Calculated properties

AgAlS2 (space group P3m1, no. 156), (11-20) in-plane biaxial strain of -1.6%
functional: HSE06+BSE
n at 589 nm including e–h interaction: 2.980
measured: unstrained AgAlS2 (chalcopyrite, I-42d): refractive index 2.3

LiTlHfF6 (space group P312, no. 149)
functional: PET-OMat-S (machine-learned potential)
G_VRH: 9.53 GPa
isotropic Young's modulus in the Voigt–Reuss–Hill (VRH) scheme: 25.37 GPa
elastic constant C11: 44.14 GPa
elastic constant C12: 21.68 GPa
elastic constant C13: 16.30 GPa
elastic constant C33: 32.00 GPa

Sr2IrGe (space group R3m, no. 160)
functional: SevenNet-0 (machine-learned potential)
ΔH_f: -0.6 eV atom⁻¹

HfNiCuIn (space group F-43m), -2% biaxial strain in the (001) plane
functional: r2SCAN
lowest zone-center optical phonon frequency (negative if imaginary): 132.0 1/cm

C7Si (space group R3m, no. 160)
functional: PET-OMat-S (machine-learned potential)
ΔH_f: 0.3 eV atom⁻¹

MoN2F4 (space group P-1, no. 2)
functional: HSE06
theoretical electronic band gap: 2.2 eV

AuZrAsO5 (space group C2/c, no. 15)
functional: vdW-DF3-opt1
m_e*: 0.72 mₑ

Ta7Cr (space group Cmmm, no. 65)
functional: SevenNet-l3i5 (machine-learned potential)
ΔH_f: 0.0 eV atom⁻¹

InAlPAs (space group Pmm2, no. 25), uniaxial [001] strain of +0.75%
functional: HSE06
distance from As to its farthest first-shell neighbor: 2.610 angstrom
mean transverse strain ε_trans: -0.249 %

Cu2SiSe3 (space group Cc, no. 9)
functional: RS-DDH
theoretical electronic band gap: 1.2 eV

LuF3 (space group P-3m1)
functional: WC
remark: doubtful: it includes the strain energy of another functional's geometry
energy relative to the Pm-3m phase: 14.60 meV atom⁻¹

LaScCu2 (space group P4/mmm, no. 123)
functional: HSE06
ΔH_f: -0.2 eV atom⁻¹

VFeCoIn (space group F-43m, no. 216)
functional: LDA
remark: not the ground state
net magnetization: 0.2 μB/atom

BeZnCd4S6 (space group Cm, no. 8)
functional: r2SCAN
average distance from Be to its 4 nearest neighbors: 2.138 angstrom
average distance from Zn to its 4 nearest neighbors: 2.330 angstrom

zinc-blende CdSe (space group F-43m), +3% uniaxial strain along [110]
functional: N12
volume per atom: 29 Å3/atom
measured: unstrained CdSe (P63mc): volume 28.05 Å³/atom (diffraction)

Ir2MnGa (space group P4/mmm, no. 123)
functional: MACE-MPA-0 (machine-learned potential)
volume per atom: 14 Å3/atom